DFT results

When wurtzite GaN is calculated with PBEsol, the shear modulus (Hill average) is 108.2 GPa, the Young's modulus (Hill average) is 272.5 GPa, the elastic constant C11 is 346.0 GPa, the elastic constant C12 is 127.3 GPa and the elastic constant C13 is 91.62 GPa. Experimentally, it has a shear modulus of 120 GPa (isotropic average), a Young's modulus of 308 GPa (single crystal), a C11 of 390 GPa (298 K), a C12 of 145 GPa (single crystal, 300 K) and a C13 of 106 GPa (single crystal, 300 K).

We ran r2SCAN on HfTi5C3N3 [Cm] (+2.4% biaxial strain in the (100) plane) and found that its density of states within about 0.4 eV of the Fermi level is 0.309 states/eV per atom, its energy relative to the unstrained cell is 20.87 meV/atom and its mean in-plane stress, positive in tension is 12.96 GPa.

When ordered MgBr1.5I0.5 [P3m1, #156] (at 3 GPa) is calculated with r²SCAN+rVV10, the volume is 26 Å³ per atom.

When Ga1 P1 S1 Zn1 [R3m, #160] (-0.5% biaxial strain in the (0001) plane) is calculated with PBEsol, the strain normal to the (0001) plane is 0.268 %.

When Nb1 O9 Sr3 Ti2 [P4/mmm, #123] is calculated with PBE, the density of states within about 0.4 eV of the Fermi level is 0.183 states/eV per atom.

We ran r2SCAN on rock-salt RbBr and found that its lattice constant a is 6.926 Å, its density is 3.305 g/cm³, its mean distance to the nearest neighbour is 3.463 Å, its shortest distance from Br to its first shell of neighbours is 3.463 Å and its longest distance from Br to its first shell of neighbours is 3.463 Å. In the lab, it shows a = 6.854 Å (298 K) and a density of 3.36 g/cm³.

When Ba1 O6 Pb1 Zr2 [P4/mmm, #123] is calculated with PBE, the density is 6.922 g/cm³, the mean distance to the nearest neighbour is 2.275 Å, the lattice constant a is 4.213 Å, the lattice constant c is 8.420 Å and the mean distance from the Pb site to its 12 nearest neighbours is 2.972 Å.

We ran PBE+D3(BJ) on Al1 B3 N4 [Imm2, #44] (at 4 GPa) and found that its volume is 9 Å³ per atom.

When Ge4 Mo1 V1 [P21/m, #11] (-3% uniaxial strain along [100], other dimensions held) is calculated with PBEsol, the mean distance to the nearest neighbour is 2.535 Å, the shortest distance from V to its first shell of neighbours is 2.504 Å and the longest distance from V to its first shell of neighbours is 2.860 Å.

When Ba1 Ca1 Cu2 O4 [Amm2, #38] (at 2 GPa) is calculated with PBE, the volume is 15 Å³ per atom.

We ran PBE on Pb3Ge7 [Cm] and found that its density is 6.466 g/cm³, its mean distance to the nearest neighbour is 2.595 Å, its lattice constant a is 14.37 Å, its lattice constant b is 4.245 Å, its lattice constant c is 10.82 Å and its β of the conventional cell is 118.4 °.

When ordered Zr0.75Ti0.25O2 [Amm2, #38] is calculated with LDA, the mean electron effective mass is 1.12 electron masses.